Calculated properties

compound	symmetry	functional	result	experiment
Gd-Mg compound GdMg3	Fm-3m, No. 225	PBE	V/N 24.9 A^3/atom	volume 24.41 Å³/atom (diffraction)
beryllium scandium nitride (Be3ScN3)	P63/mmc, No. 194	r2SCAN	V/N 8.1 A^3/atom	-
sodium nickel oxide (Na4NiO4)	P-1, No. 2	r2SCAN	magnetic moment per atom 0.22 μB per atom	-
potassium lutetium hafnium oxide (KLuHf2O6)	Pmn21, No. 31	PBE	V/N 13.2 A^3/atom	-